Computed values

cadmium telluride, temperature: 300 by r2SCAN+rVV10 => r2SCAN Boltzmann-transport lattice thermal conductivity κ_l along the best-conducting direction at room temperature 5.49 W/(m·K), r2SCAN-BTE orientationally averaged lattice thermal conductivity at room temperature in the isotopically pure limit 5.62 W/(m·K), Γ_4ph/Γ_total of heat-carrying phonons (r2SCAN+vdW, 300 K) 36 %, thermal-conductivity-weighted median phonon mean free path at room temperature from r2SCAN BTE calculations 154.8 nm, κ_L along a at room temperature (BTE, r2SCAN) 5.49 W/(m·K), b-axis lattice thermal conductivity at room temperature from the Boltzmann transport equation with r2SCAN 5.49 W/(m·K) [observed: thermal conductivity 7.5 W/(m K) (300 K)]
KAl3SnP4 (P63mc), temperature: 300 by r2SCAN+rVV10 => r2SCAN Boltzmann-transport lattice thermal conductivity κ_l along the best-conducting direction at room temperature 16.02 W/(m·K), r2SCAN-BTE orientationally averaged lattice thermal conductivity at room temperature in the isotopically pure limit 11.75 W/(m·K), Γ_4ph/Γ_total of heat-carrying phonons at room temperature (r2SCAN, BTE) 10.9 %, thermal-conductivity-weighted median phonon mean free path at room temperature from r2SCAN BTE calculations 31.8 nm, κ_L along a at room temperature (BTE, r2SCAN) 16.02 W/(m·K), b-axis lattice thermal conductivity at room temperature from the Boltzmann transport equation with r2SCAN 16.02 W/(m·K)
PaMgCSb (P4/nmm), temperature: 300 by DFT-r2SCAN => r2SCAN Boltzmann-transport lattice thermal conductivity κ_l along the best-conducting direction at room temperature 8.83 W/(m·K), r2SCAN-BTE orientationally averaged lattice thermal conductivity at room temperature in the isotopically pure limit 6.75 W/(m·K), Γ_4ph/Γ_total of heat-carrying phonons at room temperature (r2SCAN, BTE) 6.8 %, thermal-conductivity-weighted median phonon mean free path at room temperature from r2SCAN BTE calculations 20.3 nm, κ_L along a at room temperature (BTE, r2SCAN) 8.83 W/(m·K), b-axis lattice thermal conductivity at room temperature from the Boltzmann transport equation with r2SCAN 8.83 W/(m·K)
Tm3YO6 (Ia-3), temperature: 300 by DFT-r2SCAN => r2SCAN Boltzmann-transport lattice thermal conductivity κ_l along the best-conducting direction at room temperature 13.18 W/(m·K), r2SCAN-BTE orientationally averaged lattice thermal conductivity at room temperature in the isotopically pure limit 13.20 W/(m·K), Γ_4ph/Γ_total of heat-carrying phonons at room temperature (r2SCAN, BTE) 2.0 %, thermal-conductivity-weighted median phonon mean free path at room temperature from r2SCAN BTE calculations 140.5 nm, κ_L along a at room temperature (BTE, r2SCAN) 13.18 W/(m·K), b-axis lattice thermal conductivity at room temperature from the Boltzmann transport equation with r2SCAN 13.18 W/(m·K)
TlGeTe2 (P21/c), temperature: 300 by r2SCAN+rVV10 => r2SCAN Boltzmann-transport lattice thermal conductivity κ_l along the best-conducting direction at room temperature 0.35 W/(m·K), r2SCAN-BTE orientationally averaged lattice thermal conductivity at room temperature in the isotopically pure limit 0.28 W/(m·K), Γ_4ph/Γ_total of heat-carrying phonons at room temperature (r2SCAN, BTE) 18.4 %, thermal-conductivity-weighted median phonon mean free path at room temperature from r2SCAN BTE calculations 13.0 nm, κ_L along a at room temperature (BTE, r2SCAN) 0.25 W/(m·K), b-axis lattice thermal conductivity at room temperature from the Boltzmann transport equation with r2SCAN 0.22 W/(m·K)
ScSbO4 (I-4m2), temperature: 300 by DFT-r2SCAN => r2SCAN Boltzmann-transport lattice thermal conductivity κ_l along the best-conducting direction at room temperature 27.00 W/(m·K), r2SCAN-BTE orientationally averaged lattice thermal conductivity at room temperature in the isotopically pure limit 23.09 W/(m·K), Γ_4ph/Γ_total of heat-carrying phonons at room temperature (r2SCAN, BTE) 4.3 %, thermal-conductivity-weighted median phonon mean free path at room temperature from r2SCAN BTE calculations 57.0 nm, κ_L along a at room temperature (BTE, r2SCAN) 27.00 W/(m·K), b-axis lattice thermal conductivity at room temperature from the Boltzmann transport equation with r2SCAN 27.00 W/(m·K)
Mg2VO3 (I4/mmm), temperature: 300 by DFT-r2SCAN (remark: without scattering by spins) => r2SCAN Boltzmann-transport lattice thermal conductivity κ_l along the best-conducting direction at room temperature 38.66 W/(m·K), r2SCAN-BTE orientationally averaged lattice thermal conductivity at room temperature in the isotopically pure limit 34.70 W/(m·K), κ_L along a at room temperature (BTE, r2SCAN) 38.66 W/(m·K), b-axis lattice thermal conductivity at room temperature from the Boltzmann transport equation with r2SCAN 38.66 W/(m·K), κ_L,c(300 K) from DFT (r2SCAN) + phonon BTE 22.79 W/(m·K)
MgGaAlO4 (Imma), temperature: 300, grain: 20 by DFT-r2SCAN => r2SCAN Boltzmann-transport lattice thermal conductivity κ_l along the best-conducting direction at room temperature 41.72 W/(m·K), r2SCAN-BTE orientationally averaged lattice thermal conductivity at room temperature in the isotopically pure limit 40.91 W/(m·K), Γ_4ph/Γ_total of heat-carrying phonons at room temperature (r2SCAN, BTE) 2.2 %, thermal-conductivity-weighted median phonon mean free path at room temperature from r2SCAN BTE calculations 124.5 nm, κ_L along a at room temperature (BTE, r2SCAN) 40.29 W/(m·K), b-axis lattice thermal conductivity at room temperature from the Boltzmann transport equation with r2SCAN 38.14 W/(m·K)
MgHf(BO3)2 (R-3), temperature: 300 by DFT-r2SCAN => r2SCAN Boltzmann-transport lattice thermal conductivity κ_l along the best-conducting direction at room temperature 10.34 W/(m·K), r2SCAN-BTE orientationally averaged lattice thermal conductivity at room temperature in the isotopically pure limit 9.74 W/(m·K), Γ_4ph/Γ_total of heat-carrying phonons at room temperature (r2SCAN, BTE) 3.9 %, thermal-conductivity-weighted median phonon mean free path at room temperature from r2SCAN BTE calculations 41.2 nm, κ_L along a at room temperature (BTE, r2SCAN) 10.34 W/(m·K), b-axis lattice thermal conductivity at room temperature from the Boltzmann transport equation with r2SCAN 10.34 W/(m·K)
Li2Cu7V3Te12 (Cmm2), temperature: 300 by r2SCAN+rVV10 => r2SCAN Boltzmann-transport lattice thermal conductivity κ_l along the best-conducting direction at room temperature 1.39 W/(m·K), r2SCAN-BTE orientationally averaged lattice thermal conductivity at room temperature in the isotopically pure limit 1.04 W/(m·K), Γ_4ph/Γ_total of heat-carrying phonons at room temperature (r2SCAN, BTE) 22.7 %, thermal-conductivity-weighted median phonon mean free path at room temperature from r2SCAN BTE calculations 32.1 nm, κ_L along a at room temperature (BTE, r2SCAN) 1.05 W/(m·K), b-axis lattice thermal conductivity at room temperature from the Boltzmann transport equation with r2SCAN 1.39 W/(m·K)
AgZn2AlTe4 (I-42m) by r2SCAN+rVV10 => r2SCAN Boltzmann-transport lattice thermal conductivity κ_l along the best-conducting direction at room temperature 4.67 W/(m·K)
CaGaAl3ON4 (R3m), temperature: 300 by DFT-r2SCAN => r2SCAN Boltzmann-transport lattice thermal conductivity κ_l along the best-conducting direction at room temperature 69.16 W/(m·K), r2SCAN-BTE orientationally averaged lattice thermal conductivity at room temperature in the isotopically pure limit 56.05 W/(m·K), Γ_4ph/Γ_total of heat-carrying phonons at room temperature (r2SCAN, BTE) 4.0 %, thermal-conductivity-weighted median phonon mean free path at room temperature from r2SCAN BTE calculations 67.0 nm, κ_L along a at room temperature (BTE, r2SCAN) 69.16 W/(m·K), b-axis lattice thermal conductivity at room temperature from the Boltzmann transport equation with r2SCAN 69.16 W/(m·K)
CdZn2O3 (Cc) by DFT-r2SCAN => r2SCAN Boltzmann-transport lattice thermal conductivity κ_l along the best-conducting direction at room temperature 11.02 W/(m·K)
In3AsSe3 (Cm) by r2SCAN+rVV10 => r2SCAN Boltzmann-transport lattice thermal conductivity κ_l along the best-conducting direction at room temperature 3.46 W/(m·K)
TaBO4 (I41/amd), temperature: 300 by DFT-r2SCAN => r2SCAN Boltzmann-transport lattice thermal conductivity κ_l along the best-conducting direction at room temperature 51.82 W/(m·K), r2SCAN-BTE orientationally averaged lattice thermal conductivity at room temperature in the isotopically pure limit 46.12 W/(m·K), Γ_4ph/Γ_total of heat-carrying phonons at room temperature (r2SCAN, BTE) 2.5 %, thermal-conductivity-weighted median phonon mean free path at room temperature from r2SCAN BTE calculations 188.5 nm, κ_L along a at room temperature (BTE, r2SCAN) 43.03 W/(m·K), b-axis lattice thermal conductivity at room temperature from the Boltzmann transport equation with r2SCAN 43.03 W/(m·K)
wurtzite magnesium selenide (P63mc), temperature: 300 by DFT-r2SCAN => r2SCAN Boltzmann-transport lattice thermal conductivity κ_l along the best-conducting direction at room temperature 26.63 W/(m·K), r2SCAN-BTE orientationally averaged lattice thermal conductivity at room temperature in the isotopically pure limit 26.75 W/(m·K), Γ_4ph/Γ_total of heat-carrying phonons at room temperature (r2SCAN, BTE) 18.8 %, thermal-conductivity-weighted median phonon mean free path at room temperature from r2SCAN BTE calculations 85.6 nm, κ_L along a at room temperature (BTE, r2SCAN) 23.14 W/(m·K), b-axis lattice thermal conductivity at room temperature from the Boltzmann transport equation with r2SCAN 23.14 W/(m·K)
Pb2MoO4 (P-4), temperature: 300 by DFT-r2SCAN => r2SCAN Boltzmann-transport lattice thermal conductivity κ_l along the best-conducting direction at room temperature 1.99 W/(m·K), r2SCAN-BTE orientationally averaged lattice thermal conductivity at room temperature in the isotopically pure limit 1.50 W/(m·K), Γ_4ph/Γ_total of heat-carrying phonons at room temperature (r2SCAN, BTE) 6.9 %, thermal-conductivity-weighted median phonon mean free path at room temperature from r2SCAN BTE calculations 80.6 nm, κ_L along a at room temperature (BTE, r2SCAN) 1.24 W/(m·K), b-axis lattice thermal conductivity at room temperature from the Boltzmann transport equation with r2SCAN 1.24 W/(m·K)
tellurobismuthite (bismuth telluride), temperature: 300 by r2SCAN+rVV10 => r2SCAN Boltzmann-transport lattice thermal conductivity κ_l along the best-conducting direction at room temperature 2.21 W/(m·K), r2SCAN-BTE orientationally averaged lattice thermal conductivity at room temperature in the isotopically pure limit 1.73 W/(m·K), Γ_4ph/Γ_total of heat-carrying phonons at room temperature (r2SCAN, BTE) 8.8 %, thermal-conductivity-weighted median phonon mean free path at room temperature from r2SCAN BTE calculations 23.7 nm, κ_L along a at room temperature (BTE, r2SCAN) 2.21 W/(m·K), b-axis lattice thermal conductivity at room temperature from the Boltzmann transport equation with r2SCAN 2.21 W/(m·K) [observed: thermal conductivity 0.015 W/(cm K), or 1.5 W/(m K) (in the basal plane, 298 K)]
Na2InAlSn4 (P21), temperature: 300 by r2SCAN+rVV10 => r2SCAN Boltzmann-transport lattice thermal conductivity κ_l along the best-conducting direction at room temperature 1.19 W/(m·K), Γ_4ph/Γ_total of heat-carrying phonons at room temperature (r2SCAN, BTE) 8.4 %, thermal-conductivity-weighted median phonon mean free path at room temperature from r2SCAN BTE calculations 46.3 nm, κ_L along a at room temperature (BTE, r2SCAN) 0.91 W/(m·K), b-axis lattice thermal conductivity at room temperature from the Boltzmann transport equation with r2SCAN 1.19 W/(m·K), κ_L,c(300 K) from DFT (r2SCAN) + phonon BTE 1.06 W/(m·K)
ZrSn2Se4 (Pbam), temperature: 300 by r2SCAN+rVV10 => r2SCAN Boltzmann-transport lattice thermal conductivity κ_l along the best-conducting direction at room temperature 2.70 W/(m·K), r2SCAN-BTE orientationally averaged lattice thermal conductivity at room temperature in the isotopically pure limit 1.21 W/(m·K), Γ_4ph/Γ_total of heat-carrying phonons at room temperature (r2SCAN, BTE) 12.9 %, thermal-conductivity-weighted median phonon mean free path at room temperature from r2SCAN BTE calculations 7.0 nm
2H-silicon carbide (P63mc), temperature: 300, grain: 20 by DFT-r2SCAN => r2SCAN Boltzmann-transport lattice thermal conductivity κ_l along the best-conducting direction at room temperature 501.66 W/(m·K), r2SCAN-BTE orientationally averaged lattice thermal conductivity at room temperature in the isotopically pure limit 537.85 W/(m·K), Γ_4ph/Γ_total of heat-carrying phonons at room temperature (r2SCAN, BTE) 1.2 %, thermal-conductivity-weighted median phonon mean free path at room temperature from r2SCAN BTE calculations 954.0 nm, κ_L along a at room temperature (BTE, r2SCAN) 501.66 W/(m·K), b-axis lattice thermal conductivity at room temperature from the Boltzmann transport equation with r2SCAN 501.66 W/(m·K) [observed: SiC (hexagonal α, P63mc): thermal conductivity 490 W/(m K) (single crystal, in the basal plane, 298 K)]
NaAlSn4Ge (P1), temperature: 300 by r2SCAN+rVV10 => r2SCAN Boltzmann-transport lattice thermal conductivity κ_l along the best-conducting direction at room temperature 2.44 W/(m·K), r2SCAN-BTE orientationally averaged lattice thermal conductivity at room temperature in the isotopically pure limit 2.20 W/(m·K), Γ_4ph/Γ_total of heat-carrying phonons at room temperature (r2SCAN, BTE) 13.2 %, thermal-conductivity-weighted median phonon mean free path at room temperature from r2SCAN BTE calculations 92.3 nm, κ_L along a at room temperature (BTE, r2SCAN) 1.95 W/(m·K), b-axis lattice thermal conductivity at room temperature from the Boltzmann transport equation with r2SCAN 2.41 W/(m·K)
monoclinic neodymium dititanate (P21), temperature: 300 by DFT-r2SCAN => r2SCAN Boltzmann-transport lattice thermal conductivity κ_l along the best-conducting direction at room temperature 3.67 W/(m·K), r2SCAN-BTE orientationally averaged lattice thermal conductivity at room temperature in the isotopically pure limit 2.94 W/(m·K), Γ_4ph/Γ_total of heat-carrying phonons at room temperature (r2SCAN, BTE) 6.0 %, thermal-conductivity-weighted median phonon mean free path at room temperature from r2SCAN BTE calculations 40.6 nm, κ_L along a at room temperature (BTE, r2SCAN) 3.67 W/(m·K), b-axis lattice thermal conductivity at room temperature from the Boltzmann transport equation with r2SCAN 3.18 W/(m·K)
TlCuHfTe3 (Pnma) by r2SCAN+rVV10 => r2SCAN Boltzmann-transport lattice thermal conductivity κ_l along the best-conducting direction at room temperature 1.22 W/(m·K)
ZnAl2GeN4 (I-42m), temperature: 300 by DFT-r2SCAN => r2SCAN Boltzmann-transport lattice thermal conductivity κ_l along the best-conducting direction at room temperature 81.80 W/(m·K), r2SCAN-BTE orientationally averaged lattice thermal conductivity at room temperature in the isotopically pure limit 86.59 W/(m·K), Γ_4ph/Γ_total of heat-carrying phonons at room temperature (r2SCAN, BTE) 2.8 %, thermal-conductivity-weighted median phonon mean free path at room temperature from r2SCAN BTE calculations 333.9 nm, κ_L along a at room temperature (BTE, r2SCAN) 81.80 W/(m·K), b-axis lattice thermal conductivity at room temperature from the Boltzmann transport equation with r2SCAN 81.80 W/(m·K)
ZrSn2O6 (Pbcn) by DFT-r2SCAN => r2SCAN Boltzmann-transport lattice thermal conductivity κ_l along the best-conducting direction at room temperature 13.69 W/(m·K)
Cu2CdSiTeSe3 (Cm) by DFT-r2SCAN => r2SCAN Boltzmann-transport lattice thermal conductivity κ_l along the best-conducting direction at room temperature 3.40 W/(m·K), r2SCAN-BTE orientationally averaged lattice thermal conductivity at room temperature in the isotopically pure limit 3.23 W/(m·K), Γ_4ph/Γ_total of heat-carrying phonons at room temperature (r2SCAN, BTE) 15.0 %, thermal-conductivity-weighted median phonon mean free path at room temperature from r2SCAN BTE calculations 142.0 nm, κ_L along a at room temperature (BTE, r2SCAN) 3.27 W/(m·K), b-axis lattice thermal conductivity at room temperature from the Boltzmann transport equation with r2SCAN 3.40 W/(m·K)
gold monosulfide (P21/c), temperature: 300 by r2SCAN+rVV10 => r2SCAN Boltzmann-transport lattice thermal conductivity κ_l along the best-conducting direction at room temperature 12.60 W/(m·K), r2SCAN-BTE orientationally averaged lattice thermal conductivity at room temperature in the isotopically pure limit 11.05 W/(m·K), Γ_4ph/Γ_total of heat-carrying phonons at room temperature (r2SCAN, BTE) 10.0 %, thermal-conductivity-weighted median phonon mean free path at room temperature from r2SCAN BTE calculations 58.9 nm, κ_L along a at room temperature (BTE, r2SCAN) 12.60 W/(m·K), b-axis lattice thermal conductivity at room temperature from the Boltzmann transport equation with r2SCAN 8.83 W/(m·K)
CaYB3O7 (Cmm2), temperature: 300 by DFT-r2SCAN => r2SCAN Boltzmann-transport lattice thermal conductivity κ_l along the best-conducting direction at room temperature 12.79 W/(m·K), r2SCAN-BTE orientationally averaged lattice thermal conductivity at room temperature in the isotopically pure limit 12.04 W/(m·K), Γ_4ph/Γ_total of heat-carrying phonons at room temperature (r2SCAN, BTE) 2.8 %, thermal-conductivity-weighted median phonon mean free path at room temperature from r2SCAN BTE calculations 74.9 nm, κ_L along a at room temperature (BTE, r2SCAN) 12.37 W/(m·K), b-axis lattice thermal conductivity at room temperature from the Boltzmann transport equation with r2SCAN 10.68 W/(m·K)
YAlTeO6 (P312), temperature: 300 by DFT-r2SCAN => r2SCAN Boltzmann-transport lattice thermal conductivity κ_l along the best-conducting direction at room temperature 13.43 W/(m·K), r2SCAN-BTE orientationally averaged lattice thermal conductivity at room temperature in the isotopically pure limit 12.68 W/(m·K), Γ_4ph/Γ_total of heat-carrying phonons at room temperature (r2SCAN, BTE) 2.4 %, thermal-conductivity-weighted median phonon mean free path at room temperature from r2SCAN BTE calculations 46.0 nm, κ_L along a at room temperature (BTE, r2SCAN) 13.43 W/(m·K), b-axis lattice thermal conductivity at room temperature from the Boltzmann transport equation with r2SCAN 13.43 W/(m·K)
vanadyl arsenate (C2), temperature: 300 by DFT-r2SCAN => r2SCAN Boltzmann-transport lattice thermal conductivity κ_l along the best-conducting direction at room temperature 6.92 W/(m·K), r2SCAN-BTE orientationally averaged lattice thermal conductivity at room temperature in the isotopically pure limit 5.22 W/(m·K), Γ_4ph/Γ_total of heat-carrying phonons at room temperature (r2SCAN, BTE) 10.0 %, thermal-conductivity-weighted median phonon mean free path at room temperature from r2SCAN BTE calculations 31.4 nm, κ_L along a at room temperature (BTE, r2SCAN) 6.72 W/(m·K), b-axis lattice thermal conductivity at room temperature from the Boltzmann transport equation with r2SCAN 2.07 W/(m·K)
zinc-blende beryllium selenide (F-43m), temperature: 300 by r2SCAN+rVV10 => r2SCAN Boltzmann-transport lattice thermal conductivity κ_l along the best-conducting direction at room temperature 105.32 W/(m·K), r2SCAN-BTE orientationally averaged lattice thermal conductivity at room temperature in the isotopically pure limit 256.60 W/(m·K), Γ_4ph/Γ_total of heat-carrying phonons (r2SCAN+vdW, 300 K) 8.0 %, thermal-conductivity-weighted median phonon mean free path at room temperature from r2SCAN BTE calculations 131.2 nm, κ_L along a at room temperature (BTE, r2SCAN) 105.32 W/(m·K), b-axis lattice thermal conductivity at room temperature from the Boltzmann transport equation with r2SCAN 105.32 W/(m·K)